{"formula": "(001) BiSb₂Se₄ surface", "sg": "Cmcm, no. 63", "xc": "r²SCAN+rVV10", "electron work function [eV]": 4.2}
{"formula": "Ga₄GeSb₂Te", "sg": "I4̄2m, no. 121", "xc": "r²SCAN+rVV10", "lattice thermal conductivity along the a axis at 300 K from the Boltzmann transport equation with r2SCAN [W/mK]": 14.01, "lattice thermal cond. κ_latt ∥ b (T = 300 K, r2SCAN, Boltzmann eq.) [W/mK]": 14.01, "phonon thermal conductivity along the c axis at 300 K from r2SCAN Boltzmann transport calculations [W/mK]": 12.35, "Λ50 at 300 K (phonon BTE, r2SCAN) [nm]": 126.0, "directionally averaged lattice thermal conductivity κl at 300 K for a monoisotopic composition (Peierls–Boltzmann equation, r2SCAN) [W/mK]": 13.75, "four-phonon contribution to the total scattering rate of heat-carrying phonons at 300 K (BTE, r2SCAN) [%]": 11.4}
{"formula": "CuV₂O₆", "sg": "P1̄, no. 2", "xc": "r2SCAN", "remark": "without LO-TO splitting", "top zone-centre optical mode [cm^-1]": 959}
{"formula": "Th₃CoPd₂", "sg": "P2₁/m, no. 11", "xc": "r2SCAN", "enthalpy of formation [eV per atom]": -0.6}
{"formula": "monoclinic MgWO₄", "xc": "r²SCAN+rVV10", "volume per atom [Å³/atom]": 11, "experiment": "volume = 10.98 Å³/atom (diffraction)"}
{"formula": "CuAu-ordered GaAlAs₂", "xc": "HSE06", "valence band complexity factor Nv*K* from HSE06": 1.5, "smallest principal hole effective mass (HSE06) [m₀]": 0.46, "largest principal hole effective mass (HSE06) [m₀]": 0.48, "minimum same-k energy spacing between the topmost valence band and the next near the valence band maximum in HSE06 [eV]": 0.02, "assured hole complexity factor calculated with the HSE06 hybrid functional": 1.5, "assured DOS mass md* for holes from HSE06 [m₀]": 0.60}
{"formula": "Mn3Co4Al", "sg": "I4/mmm", "case": "(112) surface", "xc": "r2SCAN", "surface energy σ [J/m²]": 2.3}
{"formula": "hexagonal delafossite CuScO₂", "xc": "PBEsol, with HSE06's band energies", "acoustic-phonon contribution to the hole resistivity, to the nearest 5% [%]": 10, "τm (holes) [fs]": 8, "μh along c (tetragonal, trigonal or hexagonal) [cm²/(V s)]": 1, "hole mobility along the highest-mobility axis (full matrix elements) [cm²/(V s)]": 6, "abs(S) at nh = 10¹⁸ cm⁻³ (same model) [uV/K]": 750, "HSE06 valence-band density-of-states mass [m₀]": 14.60}
{"formula": "BaAg₆O₄", "sg": "Pnna, no. 52", "xc": "HSE06", "calculated band gap Eg [eV]": 2.1}
{"formula": "LiBaP", "sg": "P6₃/mmc, no. 194", "xc": "HSE06", "volume per atom [Å³/atom]": 25}
{"formula": "ScGaS₃", "sg": "Cmc2₁, no. 36", "case": "temperature: 900, carriers: electrons, doping: 19", "xc": "AMSET, without screening, in r²SCAN with spin-orbit coupling", "AMSET electron drift mobility at T = 900 K [cm²/(V s)]": 4, "Seebeck coefficient calculated with AMSET at 900 K and an electron concentration of 10¹⁹ cm⁻³ [uV/K]": -502, "AMSET power factor at 900 K and optimal electron doping [μW/(cm K²)]": 8.1}
{"formula": "LaGaTeO₆", "sg": "P312, no. 149", "case": "temperature: 300", "xc": "r2SCAN", "phonon thermal conductivity along the c axis at 300 K from r2SCAN Boltzmann transport calculations [W/mK]": 6.90}